KZrS2 (R-3m); r2SCAN; K0: 61 GPa
SrYCuTe3 (Pnma); r²SCAN+rVV10; K0: 43 GPa
HfNbC2 (P4/mmm); r2SCAN; K0: 279 GPa
RbZnP (P6_3/mmc); r2SCAN; K0: 40 GPa
zirconium monoboride (R-3m); PBEsol; K0: 160 GPa
Ge3Te2Se (P-3m1); r2SCAN; K0: 56 GPa
BaTiSi3O9 (P-6c2); r2SCAN; K0: 120 GPa; vs experiment: bulk modulus = 117.9 GPa (benitoite, low-pressure hexagonal, single crystal, single-crystal X-ray diffraction compression)
Fe3CoGa (Cm); r²SCAN+rVV10; K0: 170 GPa
potassium diuranate (P2_1/c); r2SCAN; K0: 65 GPa
TaPd23Sb12Te12 (R3); r2SCAN; K0: 106 GPa
antiperovskite Mn3InN (Pm-3m); r2SCAN; K0: 103 GPa
Cu2HgSiSe2S2 (C2); r2SCAN; K0: 73 GPa
Sc8Si7O24(PO4) (Cm); PBEsol; K0: 159 GPa
CuPtTe4 (P2/m); r2SCAN; K0: 40 GPa
NaC3ON3 (Pbca); r²SCAN+rVV10; K0: 13 GPa
Hf2Ni3Si (R-3m); r2SCAN; K0: 193 GPa
Sc3InN2 (P63/mmc); r²SCAN+rVV10; K0: 133 GPa
calcium strontium orthosilicate (Pnma); r2SCAN; K0: 88 GPa
ThB2C (R-3m); PBEsol; K0: 192 GPa
Mn4Rh2As3 (Amm2); r2SCAN; K0: 112 GPa
ferric titanate (C2/c); r2SCAN; K0: 203 GPa
AlTi4N3 (P63/mmc); PBEsol; K0: 212 GPa; vs experiment: bulk modulus = 216 GPa (MAX phase)
SrNb2O4 (Pbcm); r²SCAN+rVV10; K0: 164 GPa
Cs2LiAsO4 (Cmc2_1); r2SCAN; K0: 34 GPa
LaAuTe2 (Pbcm); r²SCAN+rVV10; K0: 49 GPa
Cs2Ba2(CO3)3 (I2_13); r2SCAN; K0: 41 GPa
BiSbTe3 (R3m); r²SCAN+rVV10; K0: 30 GPa
Ba2H2S (P-3m1); r²SCAN+rVV10; K0: 37 GPa
BaRhIn6 (P4/mmm); r2SCAN; K0: 58 GPa
CoIn24As7Te24 (P1); r²SCAN+rVV10; K0: 32 GPa
Li2CdIn (F-43m); r2SCAN; K0: 41 GPa
Hf2ZrIrN (Cmcm); r²SCAN+rVV10; K0: 198 GPa